{"formula": "rhombohedral Ta3In2S6", "sg": "R32", "xc": "PET-MAD-S 1.6 (machine-learned potential)", "atomic volume [A^3/atom]": 21.5}
{"formula": "monoclinic C6H9N3S2", "sg": "P21", "case": "pressure: 1 GPa", "xc": "r2SCAN+D3(BJ)", "atomic volume [A^3/atom]": 10.2}
{"formula": "triclinic PN2Cl5", "sg": "P1", "case": "pressure: 1.5 GPa", "xc": "rev-vdW-DF2", "atomic volume [A^3/atom]": 22.0}
{"formula": "cubic C4H6AuF6N2P", "sg": "Pa-3", "xc": "r2SCAN+D3(BJ)", "atomic volume [A^3/atom]": 11.2, "expt.": "volume 11.80 Å³/atom (90 K, diffraction)"}
{"formula": "monoclinic Rb2PdSSe", "sg": "Cm", "xc": "PBEsol", "atomic volume [A^3/atom]": 27.2}
{"formula": "Pt3PdSe8", "sg": "C2/m", "xc": "rev-vdW-DF2", "atomic volume [A^3/atom]": 22.5}
{"formula": "rhombohedral KBiZr2O6", "sg": "R3", "xc": "PBEsol", "atomic volume [A^3/atom]": 14.0}
{"formula": "orthorhombic ordered InP0.5As0.25Sb0.25", "sg": "Pmm2", "xc": "r²SCAN", "atomic volume [A^3/atom]": 28.6}
{"formula": "A15 Ta3Sn", "case": "pressure: 8 GPa", "xc": "r²SCAN", "atomic volume [A^3/atom]": 17.9, "expt.": "Ta3Sn (Pm-3n) at ambient pressure: volume 18.36 Å³/atom (diffraction)"}
{"formula": "monoclinic ordered Mg0.5Zn0.5S0.75Se0.25", "sg": "C2/m", "xc": "PBEsol", "atomic volume [A^3/atom]": 17.2}
{"formula": "rhombohedral Fe4CoGa2", "sg": "R-3m", "xc": "LDA", "atomic volume [A^3/atom]": 10.9}
{"formula": "trigonal ordered RbGeP0.5As0.5", "sg": "P3m1", "xc": "PET-MAD-S 1.6 (machine-learned potential)", "atomic volume [A^3/atom]": 27.9}